Formula; Space group; Theory; Remark; Computed electronic band gap [eV]; observed
NaPrGeS4; P21/m; r²SCAN; 4f levels left out; 2.38; -
C₈H₄MnO₄; P2/c; HSE; -; 3.48; -
Ca₄AgGa; P4/mmm; r²SCAN; -; 0.00; -
ordered LaSb₀.₂₅As₀.₅P₀.₂₅; P2/m; HSE; -; 0.00; -
Li2PaCl6; P42/mnm; HSE; -; 3.43; -
HgZn3Se4; Pmn21; HSE; -; 1.70; -
Cs₃Ag₂VCl₉; P-3m1; r2SCAN+U+rVV10; -; 0.00; -
scandium vanadate; P2/c; HSE; -; 3.38; ScVO4 (I41/amd): optical gap 3.49 eV (77 K, lowest band of the luminescence excitation spectrum)